DFT results

| compound | space group | system | functional | remark | result | measured |
|---|---|---|---|---|---|---|
| Ni5Co2Sn | I4/mmm | - | DFT (LDA) | doubtful: it includes the strain energy of another functional's geometry | E_f -0.06 eV/atom | - |
| SbInPAs | R3m | at 4 gigapascals | rev-vdW-DF2 | - | cell volume per atom 27.6 Å³/atom | - |
| ZrSi2 | Cmcm | at 20 GPa | SevenNet-l3i5 (machine-learned potential) | - | cell volume per atom 14.8 Å³/atom | ZrSi2 (Cmcm) at ambient pressure: volume = 16.79 Å³/atom (diffraction) |
| Rh5Co | P-3m1 | - | DFT-PBEsol | - | cell parameter a 2.654 angstrom; length of lattice vector c 12.87 angstrom; mass per unit volume 12.13 g/cm^3; nearest-neighbor distance averaged over all atoms 2.602 angstrom | - |
| PbPd6Bi | P4/mmm | - | DFT-PBEsol | - | cell volume per atom 16.6 Å³/atom | - |
| PdCo2Si4 | R-3m | - | DFT-r2SCAN | - | cell volume per atom 13.3 Å³/atom | - |
| Cd6S2Se3Te | Pm | -0.8% uniaxial deformation along [001] | Stillinger-Weber (force field) | - | total energy per atom referenced to zero strain 0.468 meV per atom; tension-positive uniaxial stress -0.689 GPa | - |
| VCu3 | Pm-3m | - | DFT-HSE06 | doubtful | compression modulus 113 GPa | - |
| C7H6N4O | P-1 | - | rVV10 | - | frequency of the lowest Γ-point optical mode (negative values denote imaginary frequencies) 51.87 1/cm | - |
| Ti4Mn3Fe | I4/mmm | - | DFT-r2SCAN | - | cell volume per atom 12.9 Å³/atom | - |
| OsMn2Al3 | P4/mmm | - | PBEsol+DMFT | - | theoretical Eg 0.00 eV | - |
| Ge2S3H2 | R-3 | under biaxial strain of -0.75% in the (0001) plane | r2SCAN+D3(BJ) | doubtful: two programs disagree under rev-vdW-DF2 | directional harmonic mean hole mass ⟨1/mh*⟩⁻¹ 6.087 m₀ | - |
| RuPd5 | C2/m | -1.6% uniaxial strain along [100] | DFT-PBEsol | - | theoretical Eg 0.00 eV | - |
| In2SnSe | Amm2 | - | BEEF-vdW | doubtful | DOS within ~0.4 eV of EF 0.312 states/eV per atom | - |
| Au3Ag4In2 | C2/m | - | DFT-PBEsol | - | Debye temperature ΘD from the average sound velocity 185.4 K | - |
| CaLa2PbO6 | R-3 | - | HSE06+BSE | doubtful | binding energy E_bind of the lowest momentum-direct exciton 0.657 eV; optical gap (lowest bright exciton) 4.210 eV; BSE refractive index at 589 nm 2.172 | - |
| anatase-type SnO2 | I4_1/amd | - | DFT (LDA) | - | theoretical Eg 1.50 eV | SnO2 (rutile, P42/mnm): band gap = 3.7 eV |
| H5AsCl2 | Imm2 | - | r2SCAN+D3(BJ) | - | frequency of the lowest Γ-point optical mode (negative values denote imaginary frequencies) 28.08 1/cm | - |
| Ru2Ir9Co | P4/mmm | at 4.5 gigapascals | PBEsol+DMFT | - | largest long-lived d-shell local moment in the paramagnetic state 0.384 μ_B; largest unscreened (instantaneous) d-shell local moment 1.565 μ_B; mass enhancement m*/m 1.137 | - |
| Mg4CuGa | I422 | +2.4% biaxial strain in the (110) plane | DFT-HSE06 | - | theoretical Eg 0.00 eV | - |
| As2OS2 | P4/nmm | - | r2SCAN+D3(BJ) | - | mass per unit volume 4.598 g/cm^3; nearest-neighbor distance averaged over all atoms 2.246 angstrom; cell parameter a 3.577 angstrom; length of lattice vector c 12.98 angstrom; average first-shell bond length around the As site 2.322 angstrom | - |
| ordered Sn0.5Si1.5O3 | R3 | R3 ordering, 50% unlike pairs | r2SCAN+rVV10 | - | E_f -2.13 eV/atom | - |
| Sc2Hf6AsP3 | Amm2 | on the lattice of Sc2Ti6AsP3 | TM | - | DOS within ~0.4 eV of EF 0.510 states/eV per atom | - |
| NbMn2Ga | Fm-3m | ferromagnetic (111) planes stacked antiferromagnetically | DFT-PBEsol | - | DOS within ~0.4 eV of EF 1.379 states/eV per atom; largest atomic spin magnetic moment 0.000 μ_B; E − EFM (FM-initialized reference) 109.0 meV per Mn atom | - |
| Ag2CO3 | P2_1/m | -1.5% uniaxial deformation along [100] | DFT-PBEsol | - | total energy per atom referenced to zero strain 0.525 meV per atom; tension-positive uniaxial stress -0.655 GPa | - |
| SiO2 | P2_1/c | under biaxial strain of -2% in the (001) plane | DFT-PBEsol | - | total energy per atom referenced to zero strain 1.344 meV per atom; average in-plane stress (σxx + σyy)/2 (tensile > 0) -0.741 GPa | - |
| Ir3CuAl3 | R3m | keeping the Ni3CuAl3 lattice | DFT-r2SCAN | - | DOS within ~0.2 eV of EF 0.529 states/eV per atom | - |
| Sc5AgS8 | F-43m | - | SevenNet-l3i5 (machine-learned potential) | - | E_f -1.70 eV/atom | - |
| CsRbNiF5 | Imm2 | - | DFT-HSE06 | - | mass per unit volume 3.671 g/cm^3; nearest-neighbor distance averaged over all atoms 2.122 angstrom; cell parameter a 6.232 angstrom; b-axis length 6.435 angstrom; length of lattice vector c 8.392 angstrom; average first-shell bond length around the F site 1.812 angstrom | - |
| 6R-TaSe2 | R3m | +1% biaxial strain in the (0001) plane, other dimensions held | HSEsol | - | theoretical Eg 0.00 eV | unstrained TaSe2 (P63/mmc): band gap = 0 eV (a metal, no gap) |
| In3Al3PSb5 | Pmm2 | - | MS-PBEl | - | DOS within ~0.4 eV of EF 0.392 states/eV per atom | - |
| δ2-MoN | - | - | MS2 | - | DOS within ~0.2 eV of EF 0.460 states/eV per atom; average band velocity magnitude at EF 7.064 10⁵ m/s | - |